DFT results

When monoclinic Zn<sub>2</sub>MnFe<sub>3</sub>O<sub>8</sub> (C2/m, #12) is calculated with r²SCAN+U, the V/N is 10.8 Å³/atom.
When tetragonal BaInGeF (P4/nmm, #129) is calculated with r²SCAN+rVV10, the V/N is 23.7 Å³/atom.
When triclinic Tl<sub>2</sub>HgCdInTa<sub>3</sub>O<sub>14</sub> (P-1, #2) is calculated with r²SCAN+rVV10, the V/N is 12.9 Å³/atom.
When tetragonal CaCdHfS<sub>4</sub> (P4<sub>1</sub>22, #91) is calculated with r²SCAN, the V/N is 24.0 Å³/atom.
In the lab, YCo2B2 (I4/mmm) shows a volume of 11.84 Å³/atom (diffraction). We ran r²SCAN on YCo2B2 (I4/mmm) and found that its V/N is 11.8 Å³/atom.
We ran r²SCAN on MnCo10Ga9 (I4/m) and found that its V/N is 11.7 Å³/atom.
We ran r²SCAN on Nb5ZnC4 (R3m) (no spin) and found that its V/N is 12.6 Å³/atom.
We ran r²SCAN on CuIn4Nb5O20 (P2/c) and found that its V/N is 11.8 Å³/atom.